Formula	Symmetry	System	Theory	Remark	Result	experiment
Mg2ScZn	F-43m, #216	V(Mg)^× center (next to 4 Mg and 4 Zn), supercell size: 32 atoms, reference: pure elements	r2SCAN+D3(BJ)	doubtful	ΔE_f 1.01 eV	-
Ga2In2N5Sc	R3m, #160	-	HSE12s	-	calculated widest DOS gap near the Fermi level E_F 1.682 eV; calculated energy separation between the highest filled and lowest empty states 1.682 eV	-
Ca3In4Mg7	P-1, #2	Ca(Mg)^× center (next to 2 Ca, 3 In and 5 Mg), 28-atom simulation cell	HSE	-	near-Fermi-level density of states (DOS, window half-width ≈ 0.4 eV) 0.405 states/eV per atom	-
Ti2ZrMoSeS7	Cm	-	rVV10	-	calculated energy band gap 0.00 eV	-
Co3Ir2	I4/mmm, #139	-	PET-OMat-S (machine-learned potential)	-	G_H 135.6 GPa; VRH Young's modulus 338.2 GPa; elastic stiffness coefficient c11 429.2 GPa; elastic stiffness coefficient c12 100.3 GPa; elastic stiffness coefficient c13 167.1 GPa; elastic stiffness coefficient c33 292.2 GPa	-
AlPSe3	C2/m, #12	V(Se)^× center (next to 2 Al and 1 P), 30-atom simulation cell	PBEsol+SOC	doubtful: the moment doesn't fit the electron count, so bands are partly filled on this k-mesh	M_tot per cell 0.999 μB; maximum atom-resolved spin moment 0.278 μB; largest orbital moment magnitude on any atom 0.006 μB	-
IrNb	P4/mmm, #123	-	SevenNet-l3i5 (machine-learned potential)	-	average volume per atom 16.2 Å^3/atom	volume 15.67 Å³/atom (diffraction)
TiPtAuCu	I-4m2	(100) surface, 11.7 Å film	r²SCAN	-	work function Φ 4.92 eV	-
MnS4V	P-1, #2	-	rVV10	doubtful	near-Fermi-level density of states (DOS, window half-width ≈ 0.4 eV) 0.503 states/eV per atom; spin polarisation near the Fermi level -48.19 %; maximum atom-resolved spin moment 2.467 μB	-
HfInTi6	Amm2, #38	-	r²SCAN	-	near-Fermi-level density of states (DOS, window half-width ≈ 0.4 eV) 1.077 states/eV per atom; energy relative to the composition-weighted average of Ti3In and Ti3Hf in their P63/mmc forms 51.02 meV per atom	-
TiWCu	P4/nmm	-	PET-OMat-S (machine-learned potential)	without LO-TO splitting	ω_max(Γ) 280 cm-1	-
Mg5Zn	R32, #155	Mg(Zn)^× center, 48-atom simulation cell	r2SCAN+D3(BJ)	doubtful	near-Fermi-level density of states (DOS, window half-width ≈ 0.4 eV) 0.301 states/eV per atom	-